Computed values

PET-OMAD-S (machine-learned potential) predicts that LiSb2 in Pa-3 has a formation energy of 0.05 eV per atom.

optB88-vdW gives PtGe3S2Se2 in Imm2 a density of states within about 0.2 eV of the Fermi level of 0.288 states/eV per atom.

DFT-PBEsol predicts that In3GaAlP5 in R3m has a calculated smallest direct gap of 0.780 eV.

DFT-PBEsol predicts that Na4SnO4 in P-1 (-1.5% uniaxial strain along [001]) has a volume of 14.9 Å³ per atom. When unstrained Na4SnO4 (P-1) is measured, the volume is 15.05 Å³/atom (293 K, diffraction).